DFT results

crystal & symmetry & case & measured & method & remark & result \\
\hline
MnHfBr6 & R-3 & with the lattice vectors of MnPtBr6 & - & r²SCAN & - & total magnetic moment per atom 0.00 Bohr magnetons per atom \\
Ba3SrO4 & Cmmm & - & - & HSE & - & atomic volume 20.1 Å^3/atom \\
Sn3O4 & Pbam & - & - & PET-MAD-S 1.6 (machine-learned potential) & - & atomic volume 16.2 Å^3/atom \\
Ta2SiB & P6_3/mmc & - & - & r²SCAN & - & formation energy from the elements -0.58 eV/atom \\
Ru4CoAl5 & P4/mmm & - & - & PET-OMat-S (machine-learned potential) & - & atomic volume 13.2 Å^3/atom \\
BaGeF6 & Fm-3m & - & - & r²SCAN & - & conduction-band effective mass 0.63 m₀ \\
YSc2Pt6Pd3 & C2/m & - & - & PET-OMat-S (machine-learned potential) & - & polycrystalline shear wave velocity 2.235 km s⁻¹; elastic Debye temperature θD 292.3 K \\
TeS & P1 & -1% (001) biaxial strain & - & GGA-PBEsol & doubtful & mean clamped-ion dielectric constant 23.79; n_avg (long-wavelength limit, mean over directions) 4.878 \\
L12 CoPt3 & - & +3% (001) biaxial strain & unstrained CoPt3 (Pm-3m): volume = 14.06 Å³/atom (diffraction) & HSE & - & atomic volume 14.9 Å^3/atom \\
CuInPd & P21/m & - & - & GGA-PBEsol & - & ρ 10.31 g/cm³; average nearest-neighbor distance 2.665 Å; unit-cell parameter a 3.671 Å; b 4.056 Å; c lattice constant 6.421 Å; interaxial angle β in the conventional cell 106.5 deg \\
GeSe2 & P3121 & - & GeSe2 (P21/c): band gap = 2.5 eV (crystalline) & HSE & - & calculated lowest direct bandgap 2.147 eV \\
HfSn2Se6 & C2/m & - & - & r2SCAN+rVV10 & - & formation energy from the elements -0.77 eV/atom \\
ZrTiTe4 & P2/m & - & - & LDA & - & atomic volume 26.2 Å^3/atom \\
Ti3WN2 & Imm2 & - & - & LDA & doubtful: the average over energy may be far from the value at the Fermi level itself, and can even change the other way & N(E) within ~0.2 eV of EF 0.679 states/eV per atom \\
Fr2Rb6TeSe3 & Fmm2 & - & - & r²SCAN & - & harmonic mean of the directional hole effective masses 1.954 m₀; maximum phonon frequency at Γ (simulation cell) 101.7 1/cm; energy relative to the composition-weighted average of FrRb3Te2 and FrRb3Se2 in their P-4m2 forms 4.742 meV/atom \\
Sr3Sc4O9 & R-3m & - & - & B3PW91 & - & calculated bandgap 4.54 eV \\
CaB2SiS6 & P1 & - & - & HSE & doubtful & harmonic mean of the directional hole effective masses 1.022 m₀ \\
BaHfSbP & Cm & - & - & r2SCAN+SOC & doubtful: it includes the strain energy of another functional's geometry & energy relative to the composition-weighted average of BaHfP2 and BaHfSb2 in their R-3m forms 37.52 meV/atom \\
Lu2InGaN4 & Amm2 & - & - & HSE & - & formation energy from the elements -0.81 eV/atom \\
CaHgBr2 & R-3m & - & - & MS-PBEl & doubtful: it relaxed to a cell whose proportions differ from the given one's by over 8% & atomic volume 52.4 Å^3/atom \\
In2Si2O7 & C2/m & - & - & GGA-PBEsol & - & bulk modulus B0 162 GPa \\
TaGeAs & P3_212 & - & - & LDA & - & atomic volume 15.9 Å^3/atom \\
GaAlNAs & P-4m2 & - & - & r²SCAN & - & atomic volume 16.0 Å^3/atom \\
ordered GdCoSi0.5Ge2.5 & Amm2 & - & - & GGA-PBEsol & - & bulk modulus B0 113 GPa \\